{"compound": "ordered Hg0.25Zn0.75S", "space_group": "Pm", "method": "PBE0@PBE", "calculated bandgap [eV]": 2.98}
{"compound": "lead titanium bromide (PbTiBr6)", "system": "isolated sheet, uniaxial Δa/a_0 = +0.8%, with a the shortest lattice vector", "method": "PBE", "E_vac − E_VBM [eV]": 6.56}
{"compound": "HfNbC2", "space_group": "P4/mmm", "method": "WC", "average DOS within approximately ±0.2 eV of the Fermi level [states/eV per atom]": 0.298, "average Fermi velocity [10⁵ m/s]": 7.068}
{"compound": "lanthanum bismuth oxide (LaBi3O8)", "space_group": "Cm", "system": "biaxial ε_∥ = +1.5%, (100) plane", "method": "PBEsol", "remark": "doubtful", "orientationally averaged effective hole mass (harmonic average) [m_e]": 2.587}
{"compound": "magnesium cadmium zinc oxide (Mg6CdZnO8)", "space_group": "C2/m", "system": "uniaxial strain ε = +0.75% along [100]", "method": "PBE", "electron band mass [m_e]": 0.33}
{"compound": "intermetallic Ta2NbCo9", "space_group": "P-3m1", "system": "uniaxial strain ε = -1.5% along [11-20]", "method": "r2SCAN", "average DOS within approximately ±0.4 eV of the Fermi level [states/eV per atom]": 0.831, "E(ε) − E(0) [meV/atom]": 3.533, "σ (uniaxial, tension positive) [GPa]": -6.350}
{"compound": "AlB7As8", "space_group": "P-6m2", "method": "rev-vdW-DF2", "orientationally averaged effective hole mass (harmonic average) [m_e]": 0.387}
{"compound": "tantalum monophosphide", "space_group": "Fm-3m", "measured": "TaP (I41md): band gap 0 eV (metallic, no gap)", "method": "PBEsol", "calculated bandgap [eV]": 0.00}
{"compound": "ordered Mg0.6Cd0.4O", "space_group": "Immm", "system": "biaxial ε_∥ = +2%, (001) plane", "method": "LDA", "calculated bandgap [eV]": 1.25}
{"compound": "CdLa2P2Te", "space_group": "P-6m2", "method": "optB88-vdW", "orientationally averaged effective hole mass (harmonic average) [m_e]": 0.491}
{"compound": "LiPtCu", "space_group": "Imma", "method": "PBEsol", "formation enthalpy [eV/atom]": -0.25}
{"compound": "titanium iridium ruthenium silicide (TiIrRu2Si4)", "space_group": "Pm", "method": "LDA", "remark": "doubtful: it includes the strain energy of another functional's geometry", "formation enthalpy [eV/atom]": -0.53}
{"compound": "ordered Ga0.5Al0.5N", "space_group": "P3m1", "method": "SCAN", "volume [A^3/atom]": 10.9}
{"compound": "manganese mononitride", "space_group": "Fm-3m", "method": "PBE", "net magnetization [μB per atom]": 1.33}
{"compound": "tantalum(V) oxide", "space_group": "Cmmm", "system": "biaxial ε_∥ = +2%, (100) plane", "method": "PBEsol", "remark": "doubtful", "orientationally averaged effective hole mass (harmonic average) [m_e]": 2.289}
{"compound": "elemental silver", "measured": "shear modulus 28 GPa (fcc), Young's modulus 75.8 GPa (fcc), C11 124 GPa (single crystal, 300 K), C12 90.7 GPa (fcc, single crystal, 298 K, adiabatic)", "method": "PBE", "average DOS within approximately ±0.2 eV of the Fermi level [states/eV per atom]": 0.275, "average Fermi velocity [10⁵ m/s]": 13.93, "Voigt–Reuss–Hill shear modulus [GPa]": 27.26, "Hill-averaged Young's modulus [GPa]": 74.39, "elastic tensor component C11 [GPa]": 111.0, "elastic tensor component C12 [GPa]": 81.73}
{"compound": "SnGeS4", "space_group": "P2/m", "system": "+4.5% shear strain between [010] and [001]", "method": "LDA", "electron band mass [m_e]": 0.34}
{"compound": "cubic sodium tantalum oxide", "space_group": "Pm-3m", "measured": "volume 12.15 Å³/atom (diffraction)", "method": "PBE", "volume [A^3/atom]": 12.6}
{"compound": "germanium(II) sulfide", "system": "isolated sheet, biaxial strain ε_∥ = +1.5%", "method": "PBE+D3(BJ)", "calculated bandgap [eV]": 1.76}
{"compound": "magnesium zinc hafnium oxide (MgZnHf2O6)", "space_group": "R3", "method": "MACE-MPA-0 (machine-learned potential)", "formation enthalpy [eV/atom]": -3.05}
{"compound": "Fe2CoNiB4", "space_group": "Pm", "system": "-1.5% biaxial strain in the (100) plane", "method": "AM05", "net magnetization [μB per atom]": 0.13}
{"compound": "tin rhenium selenide (SnReSe4)", "space_group": "P2/m", "method": "rev-vdW-DF2", "formation enthalpy [eV/atom]": -0.18}
{"compound": "chromium manganese phosphide (CrMnP2)", "space_group": "P-3m1", "method": "revPBE", "remark": "doubtful: it includes the strain energy of another functional's geometry", "formation enthalpy [eV/atom]": -0.45}
{"compound": "intermetallic MgPdZn2", "space_group": "Fm-3m", "method": "PW91", "calculated bandgap [eV]": 0.00}
{"compound": "W4Se5Te3", "space_group": "Cm", "method": "PET-OMAD-S+D3(BJ) (machine-learned potential)", "lowest Γ-point phonon frequency excluding acoustic modes (imaginary reported as negative) [cm-1]": 29.42}
{"compound": "K4AgAuBiSb", "space_group": "Cm", "method": "SevenNet-0 (machine-learned potential)", "volume [A^3/atom]": 35.5}
{"compound": "intermetallic Au3CuSn4", "space_group": "P2/m", "system": "uniaxial strain ∥ [001]: -3%, transverse dimensions constant", "method": "r2SCAN", "average nearest-neighbor distance [angstrom]": 2.727, "shortest bond length from Sn to its first coordination sphere [angstrom]": 2.724, "longest Sn–X distance (X = first-shell neighbor) [angstrom]": 2.938}
{"compound": "manganese ditelluride", "space_group": "Fd-3m", "measured": "MnTe2 (cubic, Pa-3): formation enthalpy -123.4 kJ/mol, or -0.4263 eV/atom (298 K)", "method": "PBE", "formation enthalpy [eV/atom]": -0.22}
{"compound": "wurtzite-derived beta-copper(I) gallium oxide", "system": "-1.5% (100) biaxial strain, out-of-plane dimension fixed", "method": "PBEsol", "E(ε) − E(0) [meV/atom]": 4.755, "avg. in-plane stress (+ = tension) [GPa]": -4.527}
{"compound": "PtFe", "space_group": "Pm-3m", "system": "on the lattice of NiFe", "measured": "unstrained PtFe (P4/mmm): ordered moment 2.8 μB (for Fe)", "method": "MS2", "average DOS within approximately ±0.2 eV of the Fermi level [states/eV per atom]": 0.940, "average Fermi velocity [10⁵ m/s]": 5.266, "spin polarisation of the electronic states near the Fermi level [%]": -17.25, "maximum atom-resolved spin moment [μ_B]": 2.134}
{"compound": "Cs2AgAuI3Cl3", "space_group": "Amm2", "system": "Amm2-type order, 67% pairs of dissimilar atoms", "method": "PET-OMat-S+D3(BJ) (machine-learned potential)", "highest Γ-point phonon frequency of the simulation cell [cm-1]": 312.4, "relative energy vs. Fmm2 ordering [meV/atom]": -5.515}
{"compound": "TaNbCN", "space_group": "Pm", "method": "PBEsol", "formation enthalpy [eV/atom]": -0.43}